## In3GaSe4 [P3m1]
PET-MAD-S 1.6+D3(BJ) (machine-learned potential) results
formation enthalpy: -0.66 eV/atom

## YAl5N6 [P-3m1]
PBE0@PBE results
theoretical energy gap: 2.12 eV

## magnesium oxide
GGA-PBE results
⟨ε∞⟩: 3.226
directionally averaged long-wavelength refractive index: 1.796
Δn (ne − no): 0.000
observed: electronic permittivity 2.94 (rocksalt), refractive index 1.74 (mean index)

## PtSeTe [P3m1], P3m1 atomic arrangement with 75% mixed pairs
optB88-vdW results
near-Fermi-level density of states (DOS, window half-width ≈ 0.4 eV): 0.352 states/eV per atom

## indium phosphide, +1% (001) biaxial strain
PET-OMat-S (machine-learned potential) results
remark: without LO-TO splitting
ω_max(Γ): 281 cm⁻¹
observed: unstrained InP (zinc blende, F-43m): highest zone-centre phonon 302 cm⁻¹ (confocal micro-Raman)

## Li2CoTiO4 [P1], P1 order
GGA-PBE results
remark: not the ground state
formation enthalpy: -2.09 eV/atom

## Hf2ZrSiO8 [I-4m2], +0.75% biaxial strain in the (001) plane
r2SCAN meta-GGA results
CBM effective mass: 0.64 m₀

## BST50 [P4/mmm], +0.75% (100) biaxial strain
GGA-PBEsol results
CBM effective mass: 0.56 m₀

## Sr2HfTiO6 [Amm2]
LDA+U results
remark: doubtful
direction-averaged hole mass mh (harmonic mean): 1.272 m₀

## cadmium iodide, atomically thin sheet
HSE06 hybrid DFT results
theoretical smallest valence-to-conduction band gap at the same k-point: 3.753 eV

## Mo4S4SeTe3 [Cm], +1.6% (100) biaxial strain
PBE+D3(BJ) results
cell parameter a: 26.30 angstrom
cell parameter along the b axis: 3.341 angstrom
length of lattice vector c: 5.771 angstrom
volumetric mass density: 6.533 g/cm3
avg. NN distance rNN: 2.501 angstrom
shortest Te nearest-neighbour distance: 2.693 angstrom

## ZnTa2O6 [P42/mnm], -0.8% uniaxial strain along [110]
PBE0@PBE results
theoretical energy gap: 5.41 eV
observed: unstrained ZnTa2O6 (Pbcn): band gap 4.36 eV

## SnGeSSe, atomically thin sheet, εxx = +2%, other strain components zero, x ∥ shortest lattice vector
GLLB-SC results
remark: doubtful
CBM effective mass: 0.18 m₀

## tantala [Cmmm]
GGA-PBE results
lowest zone-center optical phonon frequency (negative if imaginary): -28.08 cm⁻¹
⟨ε∞⟩: 5.455
directionally averaged long-wavelength refractive index: 2.336
observed: Ta2O5 (phase not stated): electronic permittivity 4.84 (refractive index squared), refractive index 2.24 (single crystal, at 514.5 nm)

## CrTiCN [Cm], +1.2% uniaxial deformation along [010]
LAK results
net magnetization: 0.00 μ_B/atom

## As2Te2Se [R3m]
PBE+D3(BJ) results
bulk modulus K: 51 GPa

## 1T-hafnium disulfide [P-3m1]
PBE+D3(BJ) results
remark: without LO-TO splitting
ω_max(Γ): 333 cm⁻¹
observed: highest zone-centre phonon 338 cm⁻¹ (Raman at room temperature)

## W2Si3C5 [R3m]
PET-OMAD-S (machine-learned potential) results
formation enthalpy: 0.12 eV/atom

## Si4Ge3 [C2/m]
LAK results
remark: doubtful: it includes the strain energy of another functional's geometry
formation enthalpy: 0.62 eV/atom

## hcp Cu [P63/mmc], +2.25% biaxial strain in the (10-10) plane
SevenNet-l3i5 (machine-learned potential) results
total energy per atom referenced to zero strain: 6.846 meV per atom
average in-plane stress (tensile positive): 4.029 GPa

## scandium aluminate [R3c], -3.6% uniaxial deformation along [0001]
RPBE results
total energy per atom referenced to zero strain: 8.890 meV per atom
stress along the uniaxial loading direction (positive for tension): -7.706 GPa

## CaH12O6Br2 [P321], +1% uniaxial deformation along [0001]
vdW-DF-cx results
CBM effective mass: 0.40 m₀

## In5Sb3As2 [I-4m2]
GGA-PBE results
volumetric mass density: 5.368 g/cm3
avg. NN distance rNN: 2.774 angstrom
cell parameter a: 4.584 angstrom
length of lattice vector c: 32.07 angstrom
⟨dNN⟩ (Sb site, 4-fold coordination): 2.846 angstrom

## HZO [P21/c]
GGA-PBE results
formation enthalpy: -3.41 eV/atom

## Mo [Im-3m], at 4 GPa
r2SCAN meta-GGA results
near-Fermi-level density of states (DOS, window half-width ≈ 0.2 eV): 0.566 states/eV per atom
Fermi velocity averaged over the Fermi surface: 8.433 10⁵ m/s

## GaAlO3 [Cm]
WC results
direction-averaged hole mass mh (harmonic mean): 3.374 m₀

## BaPbZr2O6 [Amm2], -1.2% (001) biaxial strain
GGA-PBEsol results
cell parameter a: 4.108 angstrom
cell parameter along the b axis: 8.257 angstrom
length of lattice vector c: 8.469 angstrom
volumetric mass density: 7.202 g/cm3
avg. NN distance rNN: 2.160 angstrom
shortest O nearest-neighbour distance: 2.006 angstrom

## cubic potassium hexabromostannate [Fm-3m]
GGA-PBE results
V/N: 35.7 A^3/atom

## HfTiSi2 [Pmn21], (001) biaxial strain, ε∥ = -2.25%, ε⊥ = 0
GGA-PBE results
near-Fermi-level density of states (DOS, window half-width ≈ 0.2 eV): 0.279 states/eV per atom
total energy per atom referenced to zero strain: 19.69 meV per atom
average in-plane stress (tensile positive): -9.001 GPa

## rock-salt cesium hydride
GW (G0W0@PBE) results
theoretical energy gap: 4.18 eV
observed: band gap 4.4 eV (at zero pressure)

## GeSiO4 [Pmn21]
GGA-PBE results
direction-averaged hole mass mh (harmonic mean): 1.318 m₀

## Sb2SeTe2, atomically thin sheet, biaxial strain ε∥ = +0.5%
GGA-PBEsol results
remark: doubtful
valence band maximum below the vacuum level: 5.49 eV